| formula | symmetry | system | functional | mean atomic volume [Å3/atom] | experiment |
|---|---|---|---|---|---|
| half-Heusler TiIrAs | - | at 2 GPa | vdW-DF-cx | 16.9 | - |
| SnMg₃SeTe₃ | No. 25 | - | DFT-PBEsol | 34.1 | - |
| ZrSi | No. 11 | - | DFT (LDA) | 16.9 | ZrSi (Cmcm): volume 17.49 Å³/atom (diffraction) |
| Sr2AgO4 | I4/mmm | - | DFT (LDA) | 14.0 | - |
| CsRbK₄Te₂H₂ | No. 139 | -4.5% uniaxial strain along [110] | PET-MAD-S 1.6 (machine-learned potential) | 32.1 | - |
| In₃AlP₂As₂ | No. 38 | - | DFT-r2SCAN | 25.6 | - |
| CdO | No. 87 | - | mBEEF | 19.8 | CdO (Fm-3m): volume 12.95 Å³/atom (diffraction) |
| FeNi₂HgN | No. 123 | - | DFT-PBEsol | 11.2 | - |
| InGaAl2P2Sb2 | P2 | - | DFT-r2SCAN | 25.9 | - |
| BeCd₃SeTe₃ | No. 38 | - | mBEEF | 30.3 | - |
| Nb₃Mn | No. 65 | - | PET-OMat-S (machine-learned potential) | 16.6 | - |
| MoNi₃ | No. 194 | - | DFT-PBEsol | 11.5 | MoNi3 (Pmmn): volume 11.90 Å³/atom (diffraction) |
| In4AlP4As | I-4m2 | - | PET-OMAD-S (machine-learned potential) | 24.8 | - |
| AuPbAsO4 | P-1 | - | DFT-r2SCAN | 16.3 | - |
| NaAlSi | No. 194 | - | DFT-r2SCAN | 23.3 | NaAlSi (P4/nmm): volume 21.03 Å³/atom (diffraction) |
| TiMo₅ | No. 65 | - | DFT-r2SCAN | 15.6 | - |
| Cd₂HgZnSe₄ | No. 8 | -1.6% biaxial strain in the (001) plane | DFT (LDA) | 25.8 | - |
| BaSrSn₂N₄ | No. 82 | +1% uniaxial strain along [110] | DFT-r2SCAN | 17.8 | - |
| B₃P₂Bi | No. 156 | - | DFT-PBEsol | 14.2 | - |
| Fe₄HfSi₃ | No. 123 | - | SCAN | 11.2 | - |
| Au2CdSiTe4 | I-4 | - | DFT-HSE06 | 30.8 | - |
| Hf₂ZrGa₃Al₆ | No. 69 | at 6 GPa | rMS-RPBEl | 16.5 | - |
| CaHgSe2 | R-3m | - | DFT-PBEsol | 24.4 | - |
| NbTi3Sb2P2 | P3m1 | - | MS-B86bl | 18.1 | - |